## triclinic CdMg2CaTe3Se in No. 1
DFT-HSE06 results
mean atomic volume: 28 A^3/atom

## cubic Ir7In intermetallic in No. 225
DFT-PBEsol results
G_VRH: 180.6 GPa
isotropic Young's modulus in the Voigt–Reuss–Hill (VRH) scheme: 459.2 GPa
second-order elastic constant C11: 516.6 GPa
second-order elastic constant C12: 243.8 GPa
second-order elastic constant C44: 217.9 GPa
ν_VRH: 0.271

## tetragonal mercury cadmium telluride (Hg2CdTe3) in No. 139
DFT-HSE06 results
DOS within ~0.2 eV of E_F: 0.392 states/eV per atom

## tetragonal zirconium gallium silicide (Zr4GaSi) in No. 97
PET-OMAD-S (machine-learned potential) results
bulk modulus K: 107 GPa

## TiFe2Si3 in Cmmm
vdW-DF2 results
remark: doubtful: it includes the strain energy of another functional's geometry
formation enthalpy: 0.0 eV/atom

## rhombohedral As2O3 in No. 160, -3% [1-100] uniaxial strain
rVV10 results
remark: doubtful: it relaxed to a cell whose proportions differ from the given one's by over 8%
mean atomic volume: 18 A^3/atom
experiment: unstrained As2O3 (P21/c): volume 16.56 Å³/atom (diffraction)

## triclinic C11H17NS3 in No. 1
r2SCAN+D3(BJ) results
theoretical density: 1.379 g/cm3
average nearest-neighbor distance: 1.194 Å
cell parameter a: 5.980 Å
lattice constant b: 6.714 Å
cell length c: 9.087 Å
average nearest-neighbor distance at the 2-coordinate S site: 1.789 Å

## Sn3Pt2S7Se3 in P3m1
v2-sregTM results
theoretical electronic band gap: 0.6 eV